First-principles data

GFN1-xTB (tight binding) gives 2H-WSe2 (space group P63/mmc) (-1.5% uniaxial strain along [11-20]) a cell volume per atom of 18.6 Å³/atom. Experiment gives unstrained WSe2 (P63/mmc) a volume of 20.26 Å³/atom (diffraction). PET-OMat-S (machine-learned potential) gives Zn2SiO4-III (space group Pnma, #62) (-1% (010) biaxial strain) a cell volume per atom of 12.8 Å³/atom. Measurements on unstrained Zn2SiO4 (R-3) find a volume of 12.46 Å³/atom (diffraction). N12 predicts that Sc4Zn3CdSn4 (space group Imm2) has a cell volume per atom of 19.8 Å³/atom. PET-OMat-S (machine-learned potential) predicts that intermetallic TaMoRhPt (space group Pmmm, #47) has a cell volume per atom of 15.6 Å³/atom. r2SCAN+rVV10 predicts that ReMo2S3Se2Te (space group Cm, #8) has a cell volume per atom of 20.2 Å³/atom. DFT (r2SCAN) predicts that Sr2RuGa (space group R3m) has a cell volume per atom of 33.0 Å³/atom. PET-OMat-S (machine-learned potential) predicts that Ni5PtB6 (nickel platinum boride) (space group Cm, #8) has a cell volume per atom of 9.4 Å³/atom. hybrid DFT (HSE06) predicts that Pb4S2SeTe (space group I-42m, #121) has a cell volume per atom of 39.7 Å³/atom. hybrid DFT (HSE06) gives Ti3Mn (space group Immm) a cell volume per atom of 15.1 Å³/atom. DFT (r2SCAN) gives Y3PSe2 (space group P-3m1) a cell volume per atom of 23.6 Å³/atom. r2SCAN+D3(BJ) gives HfSnSe3S (space group Cm, #8) a cell volume per atom of 25.3 Å³/atom. HISS gives Ni6SiGa (space group P4/mmm, #123) (remark: doubtful) a cell volume per atom of 10.8 Å³/atom.